First-principles data

Zn$_{3}$AgKSO$_{3}$ in Cm by HSE06 => highest phonon frequency at q = 0 for the cell used in the calculation 636.6 cm^-1
Sn$_{2}$S$_{2}$SeTe in P3m1, on the lattice of Ti2S2SeTe by r²SCAN+rVV10 => average nearest-neighbor distance 2.629 Å, average distance from the Sn site to its 6 nearest neighbors 2.657 Å
intermetallic PdAl$_{2}$ in Fm$\bar{3}$m, +2.25% shear strain between [110] and [001] by HSE06 => wavenumber of the lowest-lying optical phonon at the Brillouin zone centre (negative if imaginary) 231.9 cm^-1
Zn$_{4}$SSe$_{2}$Te in R3m by HSE06 => ΔH$_{f}$ -0.80 eV/atom
CaPtPb2O6 in Cmmm, at 5 GPa by PBEsol (remark: without LO-TO splitting) => ω$_{max}$(Γ) 635 cm^-1
intermetallic Mg$_{3}$Cd in Pm$\bar{3}$m by optB88-vdW => ΔH$_{f}$ -0.07 eV/atom [experiment: Mg3Cd (P63/mmc): formation enthalpy -22.6 kJ/mol, or -0.0586 eV/atom (298 K)]
indium tantalate in I4$_{1}$/a by HSE06 => wavenumber of the lowest-lying optical phonon at the Brillouin zone centre (negative if imaginary) -47.79 cm^-1
magnesium zinc oxide MgZn$_{2}$O$_{3}$ in P3m1, at 5 GPa by HSE06 => calculated VBM–CBM gap 3.07 eV [experiment: MgZn2O3 (alloy, P63mc): band gap 3.99 eV (film, optical transmission)]
BiSrBaAsO$_{6}$ in R3 by PBEsol (remark: without LO-TO splitting) => ω$_{max}$(Γ) 662 cm^-1
K2PdCl4 in P4/mmm by LDA => calculated smallest valence-to-conduction band gap at the same k-point 1.417 eV [experiment: optical gap 1.83 eV (single crystal, 8 K, optical absorption)]
Pb$_{2}$SbAsO$_{4}$I$_{2}$ in Amm2 by vdW-DF3-opt1 => mean atomic volume 21.0 A^3/atom
intermetallic NbPt$_{6}$Ga in P4/mmm by LDA => calculated VBM–CBM gap 0.00 eV